DFT results

formula & symmetry & system & functional & remark & result & experiment \\
\hline
tetragonal BrCl5Cs2Po & I4mm, #107 & +3% (100) biaxial strain & r2SCAN & - & lowest optical-branch frequency at the BZ center (negative for an imaginary mode) 21.96 1/cm; ε$_∞$ (isotropic average) 2.984; mean long-wavelength refractive index 1.728 & - \\
AlB$_2$ & P6/mmm & - & vdW-DF3-opt1 & - & lowest optical-branch frequency at the BZ center (negative for an imaginary mode) 283.1 1/cm & - \\
Pd & R$\bar{3}$m & - & r2SCAN & - & mean atomic volume 15 Å³/atom & Pd (Fm-3m): volume = 14.75 Å³/atom (diffraction) \\
K$_2$MgHfTe$_4$ & I$\bar{4}$2m & - & vdW-DF2 & - & mean atomic volume 38 Å³/atom & - \\
rock-salt InN & Fm-3m & -2.4% biaxial strain in the (110) plane & rSCAN & - & theoretical minimum direct energy gap 1.346 eV & unstrained InN (P63mc): band gap = 0.7 eV (300 K, direct) \\
InAl$_2$P$_2$As & I$\bar{4}$m2 & uniaxial strain ε = -3.6% along [110] & PBEsol & - & theoretical VBM–CBM gap 1.1 eV & - \\
CsBeBr$_2$Cl & Cmc2$_1$ & - & PBEsol+D3(BJ) & doubtful: it includes the strain energy of another functional's geometry & alloy formation enthalpy from the Cmc21 parent compounds CsBeCl$_3$ and CsBeBr$_3$ 2.445 meV per atom & - \\
BaY2O4 & Fd-3m & - & LDA & - & ΔH$_f$ -3.6 eV/atom & - \\